Calculated properties

PBEsol run on tetragonal Pt₂ZnAg in P4/mmm, tetragonal finished: elastic stiffness c33 = 235.5 GPa, elastic stiffness c44 = 82.52 GPa
LDA run on monoclinic HfZr₂TiSi₈ in Cm, monoclinic, applied [001]–[010] shear of +2.25% finished: D(E) averaged from about 0.4 eV below to about 0.4 eV above E_F = 0.269 states/eV per atom
PBE+D3(BJ) run on TiSn3S3Se5 in Pm finished: formation energy per atom = -0.58 eV per atom
r²SCAN run on In3Sb in Pmm2 (remark: doubtful: it includes the strain energy of another functional's geometry) finished: formation energy per atom = 0.07 eV per atom
LDA run on ScInSi2O7 in C2 finished: m_h* (harmonic average over directions) = 2.349 m_0
PBE run on Hf₃TiSSe₇, 2D slab finished: calculated energy band gap = 0.16 eV
PBEsol run on orthorhombic AuPb₂Ga₂ in Aea2, orthorhombic finished: D(E) averaged from about 0.2 eV below to about 0.2 eV above E_F = 0.473 states/eV per atom
PBEsol run on orthorhombic V₂RhCoGe₂ in Pmn2₁, orthorhombic finished: formation energy per atom = -0.39 eV per atom
HSE06 run on zinc-blende ZnS in F-43m finished: calculated energy band gap = 3.42 eV; vs experiment: band gap 3.66 eV (β)
PBE run on B2 AuMg in Pm-3m, +3.6% uniaxial strain along [001] (remark: without LO-TO splitting) finished: highest phonon wavenumber at q = 0 (without LO–TO splitting) = 190 cm-1
r²SCAN run on tetragonal Mn₂PtO₆ in P4₂/mnm, tetragonal finished: magnetization M = 0.68 μ_B/atom
PET-OMAD-S (machine-learned potential) run on cubic NaRbAu₂ in Fm3̄m, cubic (remark: without LO-TO splitting) finished: highest phonon wavenumber at q = 0 (without LO–TO splitting) = 116 cm-1
WC run on 4H-Ag in P6₃/mmc, hexagonal, initial structure: P63/mmc finished: D(E) averaged from about 0.2 eV below to about 0.2 eV above E_F = 0.280 states/eV per atom
PBE run on Ge3SSe2 in I4/mmm finished: mean atomic volume = 22.0 Å³/atom
MACE-MPA-0 (machine-learned potential) run on delta3-MoN finished: mean atomic volume = 9.9 Å³/atom; vs experiment: volume 10.01 Å³/atom (diffraction)
rVV10 run on GaB2N2P in Amm2 finished: mean atomic volume = 13.5 Å³/atom
PET-OMat-S (machine-learned potential) run on GeSi3O8 in Immm, +6.75% shear strain between [010] and [100] finished: lowest Γ-point phonon frequency excluding acoustic modes (imaginary reported as negative) = 180.6 cm-1
PBEsol run on cubic Nb₃Sn, under 3 GPa pressure finished: unit-cell parameter a = 5.230 Å, crystal density = 9.227 g/cc, average nearest-neighbour interatomic distance = 2.692 Å, minimum distance from Sn to its nearest neighbors = 2.924 Å, largest Sn–ligand distance in the first coordination shell = 2.924 Å, volumetric change = -1.644 %; vs experiment: Nb3Sn (A15, Pm-3n) at ambient pressure: a = 5.28 Å (1.7 um layers in multifilamentary Cu-Sn composite wire); Nb3Sn (Cr3Si type, Pm-3n) at ambient pressure: density 8.92 g/cm³ (from X-ray cell, X-ray density)
PBE run on PdMg2Zn in P4/mmm finished: D(E) averaged from about 0.2 eV below to about 0.2 eV above E_F = 0.292 states/eV per atom, avg. Fermi velocity v_F = 10.56 10⁵ m/s
rVV10 run on tetragonal ZnO in P4/mmm, tetragonal, -1.2% biaxial strain parallel to (001) finished: strain energy per atom = 6.564 meV per atom, average in-plane normal stress (+ tensile, − compressive) = -6.318 GPa
r²SCAN run on trigonal Cd₃Hg₃S₅Se in P3m1, trigonal, -2% biaxial strain parallel to (0001) finished: strain energy per atom = 6.344 meV per atom, average in-plane normal stress (+ tensile, − compressive) = -1.833 GPa
LDA+U run on α-TiNBr in Pmmn, orthorhombic, +1.5% biaxial strain parallel to (001) finished: calculated energy band gap = 0.88 eV
PBEsol run on monoclinic TiGeSiO₆ in P2, monoclinic, [001] axis strained uniaxially by -1.2% finished: calculated energy band gap = 4.25 eV
MACE-MPA-0 (machine-learned potential) run on InGe2TaO6 in Fm-3m finished: lowest Γ-point phonon frequency excluding acoustic modes (imaginary reported as negative) = -248.3 cm-1
optB86b-vdW run on orthorhombic WVC₂ in Pmm2, orthorhombic finished: D(E) averaged from about 0.2 eV below to about 0.2 eV above E_F = 0.758 states/eV per atom, avg. Fermi velocity v_F = 2.891 10⁵ m/s
PBE run on cubic Ta₃Ni₂Zn in Fd3̄m, cubic finished: calculated gap between occupied and unoccupied bands at the sampled k-points (may overestimate the band gap, reported as 0 below 0.1 eV) = 0.00 eV
PBEsol run on tetragonal K₆O₂BrI in P4/mmm, tetragonal finished: electron band mass = 0.33 m_0
GFN1-xTB (tight binding) run on tetragonal Al₂PAs in P4̄m2, tetragonal finished: K_0 = 69 GPa
MS2 run on PbS, 2D slab finished: CBM depth below vacuum = 2.72 eV
r²SCAN+SOC run on tetragonal Pb₃Sn in P4̄m2, tetragonal finished: D(E) averaged from about 0.2 eV below to about 0.2 eV above E_F = 0.154 states/eV per atom
PBE+D3(BJ) run on beta-InSe, under 2 GPa pressure finished: volumetric change = -5.744 %
GW (G0W0 from PBE) run on tetragonal SnSiC₂ in P4̄m2, tetragonal, +1% biaxial strain parallel to (100) finished: calculated energy band gap = 1.58 eV